[PBE] CoFe2MnNi8 (P4/mmm), ε_[001] = -3%, uniaxial: atomic volume = 11.1 Å3/atom
[PBEsol] Mg4SnGe (P4/mmm): lowest zone-centre optic mode frequency (negative when imaginary) = 84.37 cm-1
[r2SCAN] 8H-ZnS (P63mc), +2.4% biaxial strain in the (0001) plane: atomic volume = 20.2 Å3/atom; vs lab value: unstrained ZnS (8-layer polytype, P63mc): volume 19.71 Å³/atom (diffraction)
[HSE06] ZnHfO3 (R3c): theoretical minimum vertical band gap = 5.161 eV
[PBEsol] Al4As3P (Cm), -0.75% (001) biaxial strain: lowest zone-centre optic mode frequency (negative when imaginary) = 68.94 cm-1, ⟨ε∞⟩ = 9.221, direction-averaged n(0) = 3.037
[LDA (VWN)] AsCNb2 MAX phase: theoretical electronic band gap = 0.00 eV; vs lab value: band gap 0 eV (MAX phase, a metal, no gap)
[PBE] In2O3S3V2 (C2), ferromagnetically ordered: lattice parameter a = 10.82 angstrom, unit cell dimension b = 5.761 angstrom, cell length c = 6.270 angstrom, crystallographic density Dx = 4.633 g/cm³, mean nearest-neighbour distance = 2.147 angstrom, β angle of the conventional unit cell = 119.3 degrees
[PET-OMat-S (machine-learned potential)] CoNi2Cu2 (R-3m): atomic volume = 11.2 Å3/atom
[PBE] anatase (titanium dioxide), +1.6% biaxial strain in (100), no Poisson relaxation: electron effective mass = 0.63 m₀; vs lab value: unstrained TiO2 (anatase, I41/amd): electron mass 1 m_e (single crystal)
[r2SCAN] YAH (yttrium orthoaluminate) (remark: doubtful: it includes the strain energy of another functional's geometry): heat of formation = -3.53 eV atom⁻¹; vs lab value: YAlO3 (perovskite, Pnma): formation enthalpy -1813.4 kJ/mol (298 K)
[SevenNet-0 (machine-learned potential)] Mn3Rh2Al3 (P-6m2): atomic volume = 15.4 Å3/atom
[r2SCAN] Si2Sn (I-4m2), -1.6% (110) biaxial strain: atomic volume = 24.1 Å3/atom
[PET-OMat-S (machine-learned potential)] Hf2TiC3 (P2/m), -2.4% biaxial strain in the (001) plane: atomic volume = 11.4 Å3/atom
[PBE] Ba2TiRuO6 (C2/m), on the lattice of Ba2PbRuO6: magnetization M = 0.20 μ_B/atom
[LDA] Fe2SeTe (P4mm): electronic density of states near the Fermi level (within about 0.2 eV) = 0.764 states/eV per atom, mean carrier speed at the Fermi energy = 2.803 10⁵ m/s, near-EF spin polarization = 11.40 %, highest spin magnetic moment among all atomic sites = 2.139 μB
[PBEsol] Mg2SSe (Cm): electron effective mass = 0.22 m₀
[PBEsol] HfN2Ti (Pmmn), +1.5% (001) biaxial strain: electronic density of states near the Fermi level (within about 0.2 eV) = 0.380 states/eV per atom
[optB88-vdW] double perovskite AgAsBr6Cs2: polycrystalline Poisson's ratio ν (Hill average) = 0.308, longitudinal sound speed in the polycrystalline material = 3.093 km s⁻¹, transverse elastic wave velocity in the polycrystal = 1.630 km s⁻¹, θD from elastic constants = 168.0 K
[HSE03] Hg6SSe4Te (P3m1), on the lattice of Cd6SSe4Te: theoretical electronic band gap = 0.00 eV
[PBE+U] sarcopside-type Ni3O8P2: magnetization M = 0.46 μ_B/atom
[rev-vdW-DF2] Si6TiWZr (P2), -1.5% (001) biaxial strain: electronic density of states near the Fermi level (within about 0.2 eV) = 0.244 states/eV per atom
[GW (G₀W₀@PBE)] GeI3Tl (R3m), ε_[0001] = +1.6%, uniaxial: theoretical minimum vertical band gap = 1.572 eV
[PBEsol] MoAg (P-6m2): crystallographic density Dx = 10.68 g/cm³, mean nearest-neighbour distance = 2.739 angstrom, lattice parameter a = 2.739 angstrom, cell length c = 4.879 angstrom, average of the 12 shortest interatomic distances from the Ag site = 2.823 angstrom
[PET-OMAD-S (machine-learned potential)] GaNbC2 (P3m1): atomic volume = 13.4 Å3/atom
[PBE] InSe (indium monoselenide), 2D sheet, +1% in-plane biaxial strain: mean nearest-neighbour distance = 2.692 angstrom, vertical distance between the top and bottom atoms = 5.338 angstrom, minimum first-shell coordination distance d_min of In = 2.692 angstrom, distance from In to its farthest first-shell neighbor = 2.829 angstrom
[LAK] Cr3Ga (Pm-3n): electronic density of states near the Fermi level (within about 0.2 eV) = 0.637 states/eV per atom
[B3PW91] SSeSn (P2_1/m), +1.6% biaxial strain in (100), no Poisson relaxation: theoretical electronic band gap = 1.77 eV; vs lab value: SSeSn (alloy, P-3m1): band gap 1.59 eV (nanostructure, diffuse reflectance)
[PBE] ZnO (zinc oxide), shear strain of +5.4% between the [1-100] and [0001] directions: mean nearest-neighbour distance = 2.002 angstrom, minimum first-shell coordination distance d_min of Zn = 2.001 angstrom, distance from Zn to its farthest first-shell neighbor = 2.013 angstrom
[PBEsol] Ga4S3Se (Pm) (remark: without LO-TO splitting): highest-frequency Γ mode without LO–TO splitting = 377 cm-1
[GFN1-xTB (tight binding)] Mo2SSe3 (P3m1), +3% (0001) biaxial strain (remark: doubtful: it relaxed to a cell whose proportions differ from the given one's by over 8%): atomic volume = 20.6 Å3/atom
[PET-OMat-S (machine-learned potential)] YAl2Si2 (P-3m1), +1.2% uniaxial strain along [1-100]: atomic volume = 20.2 Å3/atom; vs lab value: unstrained YAl2Si2 (P-3m1): volume 20.06 Å³/atom (diffraction)
[PBEsol] orthorhombic indium monosulfide: Voigt–Reuss–Hill shear modulus = 20.92 GPa, aggregate Young's modulus Y (VRH) = 51.93 GPa, polycrystalline Poisson's ratio ν (Hill average) = 0.241, longitudinal sound speed in the polycrystalline material = 3.406 km s⁻¹, transverse elastic wave velocity in the polycrystal = 1.989 km s⁻¹, θD from elastic constants = 230.7 K